Simulation summary

PET-OMat-S (machine-learned potential) run on monoclinic ordered Ba0.5Sr0.5IrRh2In4 (P2/m) finished: mean atomic volume = 22.6 Å³/atom
GGA-PBEsol run on tetragonal Co5Mn4 (I4/mmm), +3.6% [100] uniaxial strain finished: mean atomic volume = 11.1 Å³/atom
r²SCAN run on orthorhombic MoTaCr2C4 (Pmm2) finished: mean atomic volume = 9.7 Å³/atom
LDA run on NaCl-type LaSb finished: mean atomic volume = 33.0 Å³/atom; vs expt.: volume = 34.17 Å³/atom (diffraction)
MACE-MPA-0 (machine-learned potential) run on monoclinic AgNi3Co4 (P2/m) finished: mean atomic volume = 11.9 Å³/atom
GGA-PBEsol run on MgCd3Zn2Te6 (Cm) finished: mean atomic volume = 32.0 Å³/atom
SevenNet-l3i5 (machine-learned potential) run on tetragonal Zn2Pt3V (P4/mmm) finished: mean atomic volume = 14.6 Å³/atom
rVV10 run on orthorhombic SnBrI (Pnma) finished: mean atomic volume = 34.7 Å³/atom
GGA-PBEsol run on hexagonal Co5Y (P6/mmm), +1% [11-20] uniaxial strain finished: mean atomic volume = 13.1 Å³/atom; vs expt.: unstrained Co5Y (P6/mmm): volume = 14.02 Å³/atom (diffraction)
r²SCAN run on rhombohedral SnZr3HfO10 (R3m) finished: mean atomic volume = 10.9 Å³/atom
GGA-PBEsol run on rhombohedral VZr4N5 (R-3m) finished: mean atomic volume = 11.1 Å³/atom
BEEF-vdW run on rhombohedral BiRbCl6 (R-3m) finished: mean atomic volume = 36.3 Å³/atom